Computed values

Formula; Symmetry; Theory; Volume per atom [Å³/atom]; measured
Ga₃Ir₂Rh₂Mn; F4̄3m; DFT-r2SCAN; 13.7; -
Rb3MnRh2Hf4O14; P-1; DFT-r2SCAN; 16.6; -
Fe₃Ta₂Si; P6₃/mmc; DFT-r2SCAN; 13.2; -
SnMg₃₁Te₂₄S₈; Cmm2; HSEsol; 30.2; -
Mg2PdTe2; I-42d; r²SCAN+rVV10; 23.4; -
AlHf₂N MAX phase; -; r²SCAN+rVV10; 15.5; -
LaAs₂; P2₁/c; r²SCAN+rVV10; 25.1; LaAs2 (Cc): volume = 24.90 Å³/atom (295 K, diffraction)
Ca₈Ba₄H₂₁F₃; P321; DFT-r2SCAN; 14.4; -